In2GeTe (I-42d, no. 122) was studied in a fit to the RPA's screening (on r²SCAN's bands), where its inverse screening length equals 1.11 Å⁻¹.
Ti2VO5 (C2/c, no. 15) was studied in r²SCAN+U with the gap of HSE06, with independent particles, where its film extinction coefficient at 248 nm equals 0.66 and its Re(ñ) of the film at 248 nm equals 2.81.
Within r2SCAN, the (01-18) Sr5Cr5O14 surface (R-3m, no. 166) is found to have a specific surface energy of 1.16 J/m^2.
Within r2SCAN, the (011) Sc3Cu4Ge4 surface (Immm, no. 71) is found to have a specific surface energy of 1.44 J/m^2.
Cu3MgV4O14 (P1) was studied in r²SCAN+U+rVV10, where its cell volume per atom equals 13.1 Å³/atom.
beta-Ag3VO4 was studied in r²SCAN+rVV10, where its frequency of the highest optical mode at q = 0 neglecting LO–TO splitting equals 799 cm-1. As measured, Ag3VO4 (C2/c) has a highest zone-centre phonon of 822 cm⁻¹ (powder, 295 K, Raman spectroscopy).
Within r2SCAN, the (20-23) NbSn surface (P63/mmc, no. 194) (remark: perhaps lowered by a distortion) is found to have a specific surface energy of 0.68 J/m^2.
Within time-dependent r²SCAN, CaIrO3 (Cmcm) is found to have a main EELS peak energy (TDDFT) of 37.0 eV.
Within r2SCAN, TiNbGa (P63/mmc) is found to have a phonon-limited resistivity along the most conductive direction at room temperature of 18.00 uOhm cm.
Within r²SCAN+U, NaTlNiF6 (P-31c) is found to have an E_f of -2.33 eV/atom.
Zr2AsSe (R3m, no. 160) was studied in r2SCAN, where its bulk modulus K equals 118 GPa.
Within r2SCAN, LaPt2B2C (I4/mmm, no. 139) is found to have a ratio of the second-largest to the largest principal plasma energy of 0.89, an α_sol (flat surface) of 50 %, a visible light transmission (VLT) at 10 nm film thickness of 33 %, a LSPR quality factor −ε′/ε″ (λ = 633 nm) of 0.00, a reflectance at 633 nm of 44 % and an absolute reflectance anisotropy between polarizations at 633 nm of 3 points.